Calculated properties

[r2SCAN meta-GGA] tetragonal KAgSn₃ [I4mm, no. 107]: theoretical band gap = 0.00 eV
[HSE06 hybrid DFT] PtGa24B7N32 [P1]: theoretical band gap = 1.68 eV
[DD-r²SCANH with spin-orbit coupling] 3C-GaP: theoretical band gap = 2.32 eV; vs measured: band gap 2.26 eV (zinc blende, indirect)
[DFT (PBEsol)] orthorhombic Ti₃CSe [Cmcm, no. 63]: theoretical band gap = 0.00 eV
[r²SCAN+rVV10] ReGa31Sb24As8 [Cm]: theoretical band gap = 0.50 eV
[r2SCAN meta-GGA] melilite-type Sr₂ZnGe₂O₇: theoretical band gap = 3.72 eV; vs measured: band gap 4.31 eV (powder, 295 K, diffuse reflectance)
[GW (G₀W₀@r²SCAN)] trigonal AlGeO₃ [P3̄1m, no. 162], start: r²SCAN: theoretical band gap = 6.24 eV
[r²SCAN+rVV10] defect chalcopyrite HgAl₂Se₄: theoretical band gap = 1.94 eV
[TASK] MgAl₂O₄ spinel: theoretical band gap = 7.88 eV
[DD-r²SCANH with spin-orbit coupling] orthorhombic K₂Pt(CN)₄ [Pccn, no. 56]: theoretical band gap = 3.99 eV
[r²SCANh] trigonal Ca₇Pd₈SnTe₈O₄₈ [P3̄, no. 147]: theoretical band gap = 1.46 eV
[HSE06 hybrid DFT] monoclinic BaSrPrNbO₆ [P2₁, no. 4] (remark: 4f levels left out): theoretical band gap = 4.63 eV
[HSE06 hybrid DFT] orthorhombic CoHPO₃·H₂O [Pca2₁, no. 29]: theoretical band gap = 4.57 eV
[GW (G₀W₀@r²SCAN)] cadmoindite (CdIn₂S₄), start: r²SCAN: theoretical band gap = 2.34 eV; vs measured: band gap 2.28 eV (spinel, 300 K, indirect, allowed, optical)
[HSE06 hybrid DFT] tetragonal Mg₂CdZn₂Te₅ [I4̄m2, no. 119]: theoretical band gap = 2.33 eV
[G0W0 with spin-orbit coupling] tetragonal Ba₃ZnON₂ [P4/mmm, no. 123]: theoretical band gap = 1.31 eV